Calculated properties

* h-BN (P63/mmc), biaxial ε∥ = +1%, (0001) plane: rev-vdW-DF2 lowest optical phonon at the zone centre (negative if imaginary) 38.01 cm⁻¹
* Cs2Sn2Cl3Br3 (P4mm), +1.6% biaxial strain in (110), no Poisson relaxation: HSE06@PBE calculated smallest direct gap 1.366 eV; vs measured: unstrained CsSnCl1.5Br1.5 (alloy, Pm-3m): band gap 2.26 eV (diffuse reflectance)
* Pb2CGe (P-4m2): revPBE calculated band gap 0.00 eV
* GeSc2SeTe3 (Imm2), biaxial ε∥ = +4.5%, (100) plane: hybrid DFT (HSE06) calculated band gap 1.04 eV
* GeSi3O8 (P2/m), +2% biaxial strain in the (001) plane: DFT (PBE) lattice constant a 4.377 Å, lattice constant b 2.802 Å, lattice constant c 8.455 Å, density 4.563 g/cm³, mean distance to the nearest neighbour 1.821 Å, shortest distance from Si to its first shell of neighbours 1.802 Å
* SnSSe (P3m1): PBEsol+D3 calculated smallest direct gap 0.729 eV
* Ti2Ni21C6 (Fm-3m): DFT (PBE) lattice constant a 10.38 Å
* HfZr2S6 (P-3m1): DFT (LDA) (remark: doubtful: it includes the strain energy of another functional's geometry) formation energy -1.69 eV per atom
* CoSb2O6 (P42/mnm): MACE-MPA-0 (machine-learned potential) volume 11.7 Å³ per atom; vs measured: volume 11.14 Å³/atom (diffraction)
* LaTaO4 (Cmc21): DFT (PBE) lattice constant a 3.972 Å, lattice constant b 14.99 Å, lattice constant c 5.665 Å, density 7.557 g/cm³, mean distance to the nearest neighbour 2.040 Å, shortest distance from La to its first shell of neighbours 2.387 Å; vs measured: a = 3.931, b = 14.793, c = 5.618 Å (diffraction, on the paper's own axes)
* CsBiO2 (C2/c): HSE06@PBE calculated smallest direct gap 3.438 eV
* HfSiO4 (I41/amd), [100] axis strained uniaxially by +3.6%: DFT (PBE) (remark: doubtful) hole mass (harmonic mean over directions) 2.381 m_e